DFT results

- ErYGaCd (F-43m): GGA-PBEsol volume 23.5 Å³/atom
- Sr₂TiRuO₆ (I4/m): GGA-PBE (remark: doubtful) volume 12.4 Å³/atom
- InScO₃ (R32): GGA-PBEsol volume 12.2 Å³/atom
- LiCu4PBi2 (P4/mmm): WC volume 20.6 Å³/atom
- Pd₂GaSb (Pmn2₁): PET-MAD-S 1.6 (machine-learned potential) volume 17.9 Å³/atom
- SiO2 (C2/c): rigid-ion Morse (force field) (remark: doubtful: it relaxed to a cell whose proportions differ from the given one's by over 8%) volume 13.3 Å³/atom; vs lab value: volume = 17.22 Å³/atom (diffraction)
- NbMo₂CrN₄ (P2/m), -1.5% biaxial strain in the (100) plane: GGA-PBE volume 9.7 Å³/atom
- K2Li2AsBr (R3m): PET-MAD-S 1.6 (machine-learned potential) volume 33.7 Å³/atom